DFT results

CuFeO2 (I-42d) by r2SCAN+U → density 5.36 g/cm³, energy relative to competing phases 135 meV per atom; vs experimental value: CuFeO2 (delafossite, R-3m): density = 5.41 g/cm³
AlTi3N5 (P63/mmc) by r²SCAN → density 3.29 g/cm³, energy relative to competing phases 302 meV per atom, E_coh 6.01 eV atom⁻¹
RhTaMoO7 (P21/c) by r2SCAN+rVV10 → computed bandgap energy 1.30 eV
BiCrBPTe6 (P1) by r2SCAN+rVV10 → formation energy -0.06 eV atom⁻¹
Ni2HfZrS6 (R-3m) by r2SCAN+rVV10 → density 4.81 g/cm³, energy relative to competing phases 142 meV per atom, E_coh 5.24 eV atom⁻¹, electronic density of states at the Fermi level N(E_F) 0.42 per eV per atom
ZrP2 (Pnma) by r2SCAN+rVV10 → total magnetic moment per atom 0.00 μB/atom
Pt3C (P-3) by r²SCAN → formation energy 0.07 eV atom⁻¹
FeNi2Ge2As (Pnma) by PBEsol → shear elastic modulus 78 GPa, E-modulus 201 GPa
MnZrO3 (R3c) by HSE06 → computed direct gap E_g^dir 4.56 eV
BeSnBi2 (I-42d) by r2SCAN+rVV10 → V/N 30.4 Å3/atom
VRu2B (P21/m) by r²SCAN → density 9.56 g/cm³, energy relative to competing phases 142 meV per atom, E_coh 6.18 eV atom⁻¹, electronic density of states at the Fermi level N(E_F) 0.59 per eV per atom
Ca3IrO6 (R-3) by r²SCAN → bulk modulus 115 GPa
MnAuNbS4 (P3m1) by HSE06+D3 → computed bandgap energy 0.00 eV
Cu9Co8Se16 (I-42m) by PBEsol → shear elastic modulus 18 GPa, E-modulus 49 GPa
In2WO6 (P42/mnm) by r²SCAN → total magnetic moment per atom 0.00 μB/atom
TiMn3RuP4 (Pnma) by r2SCAN+rVV10 → formation energy -0.71 eV atom⁻¹
Ba3Cd2Sc2As2O5 (I4/mmm), (105) slab by r²SCAN → ionization potential (IP) 2.54 eV
Mg3Hf5B8 (P-6m2) by r²SCAN → density 8.40 g/cm³, E_coh 6.19 eV atom⁻¹, electronic density of states at the Fermi level N(E_F) 0.141 per eV per atom
CuAu2O4 (Fddd) by r²SCAN → bulk modulus 103 GPa
K4LiFe3Cl14 (C2/m) by r2SCAN+U+rVV10 → formation energy -1.54 eV atom⁻¹
Mo2SiO7 (P2) by r2SCAN+rVV10 → density 4.44 g/cm³, energy relative to competing phases 39 meV per atom, E_coh 6.05 eV atom⁻¹, electronic density of states at the Fermi level N(E_F) 0.23 per eV per atom
Ga2ZrO3 (P21/c) by r²SCAN → density 5.57 g/cm³, energy relative to competing phases 49 meV per atom, E_coh 5.73 eV atom⁻¹, electronic density of states at the Fermi level N(E_F) 0.05 per eV per atom
FePdF4 (C2/m) by r2SCAN+U → density 4.53 g/cm³
Ga2IrO5 (P21/c) by the learned potential PET-MAD, at its own relaxed structure and not DFT's → mean atomic volume of the MLFF-optimized structure 9.98 Å3/atom, MLIP formation energy (MLIP-relaxed structures) -1.566 eV atom⁻¹, machine-learned force field energy above the hull of competing phases at MLFF-optimised geometries 96 meV per atom
Fe4Mo3O14 (I-42m) by r2SCAN+U → computed bandgap energy 0.17 eV
Tl2Sn2S3 (C2/c), (110) slab by r2SCAN+rVV10 → ionization potential (IP) 4.58 eV
calcite-type AlBO3 by AFQMC on the volume (with the RPA's size correction) → AFQMC equilibrium volume 7.93 Å3/atom, auxiliary-field quantum Monte Carlo correction to the volume 0.3 %, bulk modulus K calculated with AFQMC 221 GPa; vs experimental value: volume = 7.91 Å³/atom (diffraction), bulk modulus = 207.2 GPa (synchrotron powder XRD in a diamond anvil cell at room temperature)
MnGeO4 (Pmn21) by r2SCAN+U → formation energy -1.88 eV atom⁻¹
Mg2Zn2SiN4 (P-1) by r2SCAN+rVV10 → total magnetic moment per atom 0.00 μB/atom
ZrO2 (P21/m), no spin by r2SCAN+rVV10 → density 5.97 g/cm³, E_coh 7.67 eV atom⁻¹; vs experimental value: ZrO2 (baddeleyite, P21/c): density = 5.89 g/cm³ (specific gravity); ZrO2 (phase not stated): cohesive energy = 7.573 eV per atom (heats of formation)
Mg2Al4ZrSiN8 (Pm) by HSE06 → computed bandgap energy 2.86 eV
BaLa3O3 (P3m1) by r²SCAN → density 5.41 g/cm³, energy relative to competing phases 135 meV per atom, E_coh 5.69 eV atom⁻¹, electronic density of states at the Fermi level N(E_F) 0.26 per eV per atom